Computed values

crystal & symmetry & system & functional & remark & result & experiment \\
\hline
ScPdCu$_{3}$Ni & R3m & - & r2SCAN & - & volume per atom 13.2 Å^3/atom & - \\
cubic boron monoarsenide & - & pressurized to 6 GPa & r2SCAN & - & cell length a 4.722 Å; D$_{calc}$ 5.410 g/cm³; average nearest-neighbor distance ⟨d$_{NN}$⟩ 2.045 Å; min. B–1NN distance 2.045 Å; longest B bond length in the first coordination shell 2.045 Å; change in cell volume -3.856 % & BAs (F-43m) at ambient pressure: density = 5.22 g/cm³; BAs (zincblende, F-43m) at ambient pressure: a = 4.77 Å \\
MgZnO$_{2}$ & P4/mmm & pressurized to 10 GPa & PBEsol & - & calculated band gap 1.85 eV & Mg0.5Zn0.5O (alloy): band gap = 4.5 eV (film, metastable solid solution) \\
TiRuCN & P-3m1 & - & optB88-vdW & - & volume per atom 10.2 Å^3/atom & - \\
CsRb3Sr2Ca2As4 & Fmm2 & - & r2SCAN & - & calculated smallest direct gap 1.663 eV & - \\
SnGe & P-3m1 & at 1 GPa & PBEsol & - & average DOS within approximately ±0.2 eV of the Fermi level 0.242 states/eV per atom; mean Fermi speed 4.615 10⁵ m/s; orientationally averaged unscreened plasma frequency 2.765 eV; basal-plane Drude plasma energy ħω_p 3.053 eV; ħω_p,c 2.074 eV; orientation-averaged ρλ product 38.40 10⁻¹⁶ Ω m² & - \\
Ca$_{2}$ScIO$_{6}$ & R3 & - & PBEsol & - & enthalpy of formation -2.33 eV per atom & - \\
BaSrMgB$_{2}$O$_{6}$ & Cm & - & PBEsol & - & Debye temperature from elastic constants 444.7 K & - \\
Ga2Ge2O7 & Fd-3m & - & PBEsol & - & K$_{0}$ 219 GPa & - \\
KAgMgSeS & P-1 & - & r2SCAN+D3(BJ) & doubtful: it includes the strain energy of another functional's geometry & enthalpy of formation -1.12 eV per atom & - \\
RbBrF$_{2}$ & R-3m & -1.5% equibiaxial strain in (0001) & r2SCAN & - & (0001) out-of-plane strain 2.062 % & - \\
Ca$_{6}$Cu$_{2}$AuBi$_{3}$ & Immm & - & r2SCAN & - & lowest optical phonon frequency at Γ (imaginary shown as negative) 34.10 1/cm & - \\
WMo$_{2}$C$_{3}$ & Amm2 & - & r2SCAN & - & e-ph coupling constant 0.182; conduction-electron mean free path at room temperature 21.66 nm & - \\
Zn$_{2}$ZrTi & P4mm & - & PBEsol & - & elastic stiffness coefficient c$_{13}$ 91.67 GPa; elastic stiffness coefficient c$_{33}$ 158.3 GPa; elastic stiffness coefficient c$_{44}$ 72.04 GPa; orientationally averaged unscreened plasma frequency 4.118 eV; basal-plane Drude plasma energy ħω_p 4.562 eV; ħω_p,c 3.040 eV & - \\
CaFeO$_{2}$ & P4/mmm & - & r2SCAN+rVV10 & - & net spin moment 0.88 Bohr magnetons per atom & - \\
ZrNb$_{2}$C$_{2}$ & Immm & - & PBEsol & without LO-TO splitting & highest phonon wavenumber at q = 0 (without LO–TO splitting) 626 1/cm & - \\
Cd2SnO4 & Pbam & -2.4% biaxial strain in the (100) plane & MACE-MPA-0 (machine-learned potential) & - & volume per atom 12.8 Å^3/atom & unstrained Cd2SnO4 (Pbam): volume = 12.51 Å³/atom (diffraction) \\
FeMn$_{2}$CoAl$_{2}$ & I4/mmm & - & HSE06 & - & volume per atom 13.9 Å^3/atom & - \\
LiThNSe & R-3m & - & HSE06 & - & calculated smallest direct gap 2.906 eV & - \\
Lu2AuO2 & I4/mmm & - & r2SCAN+rVV10 & - & enthalpy of formation -2.87 eV per atom & - \\
Li$_{2}$Hg$_{2}$PSb & R3m & under uniaxial strain of -1.5% in the [1-100] direction, other dimensions fixed & PET-MAD-S 1.6 (machine-learned potential) & - & lowest optical phonon frequency at Γ (imaginary shown as negative) 23.30 1/cm & - \\
ScZr$_{4}$Al & Cmmm & - & PET-MAD-S 1.6 (machine-learned potential) & without LO-TO splitting & highest phonon wavenumber at q = 0 (without LO–TO splitting) 251 1/cm & - \\
PbCdSTe & P3m1 & - & PBEsol & - & electron effective mass m* 0.37 mₑ & - \\
MgB$_{2}$C$_{2}$ & Pnnm & [010]–[001] shear strain: +3.6% & r2SCAN+D3(BJ)-ATM & - & calculated smallest direct gap 2.054 eV & - \\